DFT results

compound & space group & case & method & remark & result & observed \\
\hline
tetragonal NaGaO2 (sodium metagallate) & I-42d, #122 & - & PET-OMAD-S (machine-learned potential) & - & average volume per atom 13.0 Å3/atom & NaGaO2 (Pna21): volume 13.12 Å³/atom (diffraction) \\
tetragonal B2PAs & P-4m2, #115 & P = 16 GPa & SOGGA11 & - & lowest q = 0 optical phonon frequency ν_opt (minus sign if imaginary) 228.9 cm-1 & - \\
rhombohedral SrSiF6 (strontium silicofluoride) & R-3, #148 & in the CaSiF6 lattice & DFT (r2SCAN) & - & theoretical smallest direct gap 8.759 eV & - \\
trigonal K3RbTl4S4 & P3m1, #156 & - & DFT (PBEsol) & - & directional harmonic mean hole mass ⟨1/mh*⟩⁻¹ 1.065 m_e; G_VRH 8.41 GPa; E_VRH 21.77 GPa; C11 30.47 GPa; C12 10.40 GPa; C13 12.47 GPa & - \\
tetragonal Ti4PtZn & P4/mmm, #123 & - & DFT (r2SCAN) & - & average volume per atom 16.0 Å3/atom & - \\
hexagonal NiSn & P6_3/mmc, #194 & uniaxially strained by -1.5% along [0001] & DFT (PBEsol) & - & average volume per atom 16.7 Å3/atom & unstrained NiSn (P63/mmc): volume 18.18 Å³/atom (diffraction) \\
Sr3In2As4 & C2/m & - & DFT (PBEsol) & - & bulk modulus B0 24 GPa & - \\
rhombohedral Lu2Rh3Ge & R-3m, #166 & - & MACE-MPA-0 (machine-learned potential) & - & C44 39.72 GPa; ν_VRH 0.331; polycrystalline longitudinal sound velocity 4.372 km/s; polycrystalline shear wave velocity 2.196 km/s; Debye characteristic temperature from elastic data 282.7 K & - \\
hexagonal Sr2Ag2PAs & P-6m2, #187 & P = 3 GPa & DFT (PBEsol) & without LO-TO splitting & highest optical phonon frequency at Γ 248 cm-1 & - \\
tetragonal TiIrRuGe & I-4m2, #119 & in the TiIrCoGe lattice & DFT (r2SCAN) & without LO-TO splitting & highest optical phonon frequency at Γ 309 cm-1 & - \\
orthorhombic ScGaAl2N4 & Pmm2, #25 & - & DFT (PBEsol) & - & bulk modulus B0 180 GPa & - \\
hexagonal Al5C3N & P6_3mc, #186 & -1% isotropic strain within the (0001) plane & DFT (PBEsol) & - & lowest q = 0 optical phonon frequency ν_opt (minus sign if imaginary) 80.06 cm-1; one-third of the trace of the high-frequency dielectric tensor 7.201; orientationally averaged refractive index in the long-wavelength limit 2.683 & - \\
MoWSi2C4 & P3m1 & - & hybrid DFT (HSE06) & without LO-TO splitting & highest optical phonon frequency at Γ 840 cm-1 & - \\
rhombohedral Na2ScO6Br & R-3, #148 & - & hybrid DFT (HSE06) & doubtful: two programs disagree under PBEsol & theoretical band gap Eg 2.98 eV & - \\
Mg3ZnO4 & Imm2 & at 12 GPa & BEEF-vdW & - & average volume per atom 10.7 Å3/atom & - \\
monoclinic CaYZn & Cm, #8 & - & hybrid DFT (HSE06) & - & theoretical band gap Eg 0.00 eV & - \\